Formula & Space group & System & Functional & Remark & Result & experiment \\
\hline
hcp Pt & P63/mmc & (10-10) surface, 7.2 Å film & DFT-PBE & doubtful & density of states within about 0.4 eV of the Fermi level 1.551 states/eV per atom & - \\
Janus SnSSe & P3m1 & - & PBE+D3(BJ) & - & volume 24.0 Å³ per atom & - \\
face-centered cubic Al(111) slab & - & 14.0 Å thick & PET-MAD-S 1.6 (machine-learned potential) & - & surface energy 1.01 J/m² & Al (fcc, Fm-3m): mean surface energy = 1.085 J/m² (polycrystal) \\
Pb4TeSSe2 & P4mm & (110) surface, 9.2 Å film & DFT-HSE06 & - & ionization energy 4.60 eV & - \\
Ga6 Se5 Te1 & Cm & two-dimensional crystal, 2-layer & DFT (LDA) & doubtful & electron affinity 3.94 eV & - \\
TiPdSi2 & P21/m & Sn substituting for Si (9-fold site), 25% Sn & revTPSS & - & density of states within about 0.4 eV of the Fermi level 0.520 states/eV per atom & - \\
ordered In0.5Ga0.5P & Cm & - & DFT-PBE & - & volume 23.5 Å³ per atom & - \\
AlTaN2O & Cc & Ti substituting for Ta, 1 in 6 & DFT-PBE & - & lattice constant a 9.934 Å; lattice constant b 6.097 Å; lattice constant c 5.450 Å; mean distance from the doped site to its 4 nearest neighbours 1.900 Å; change in volume per atom -0.415 % & - \\
Ge1 O4 Zr1 & F222 & P dopant on an O site (5-fold site), with 5% phosphorus and +1.5% equibiaxial strain parallel to (110) in the ordered crystal's frame & DFT (LDA) & - & calculated widest gap near the Fermi level 1.091 eV; calculated gap between filled and empty levels 0.200 eV & - \\
In2 N5 Sc2 Y1 & Immm & - & DFT-PBEsol & - & hole mass (harmonic mean over directions) 0.419 m_e; shear modulus (Hill average) 106.8 GPa; Young's modulus (Hill average) 269.6 GPa & - \\
N1 Na1 O2(010) slab & Imm2 & 8.2 Å thick & DFT-r2SCAN & - & electron affinity 4.37 eV & - \\
Hf2 N3 Nb1 & P-3m1 & Ta dopant on a Nb site, 1 in every 4 substituted & DFT-PBE & - & lattice constant a 3.179 Å; lattice constant c 7.791 Å; mean distance from the doped site to its 6 nearest neighbours 2.215 Å; change in volume per atom -0.074 % & - \\
Ga2Al5As5Sb2 & Cm & Sn substituting for Al (site 1 of 5), 1 in 15 & DFT (LDA) & doubtful: it includes the strain energy of another functional's geometry & substitution energy 1.38 eV & - \\
chalcopyrite MgSiAs2 & I-42d & (110) surface, 12.6 Å film & DFT-PBEsol & - & ionization energy 5.27 eV & - \\
Fe4Co & I4/m & (110) surface, 13.5 Å film & BLYP & - & magnetic moment 2.47 μB per atom & - \\
rock-salt SrSe & - & - & MS2 & - & volume 30.7 Å³ per atom & volume = 30.23 Å³/atom (diffraction) \\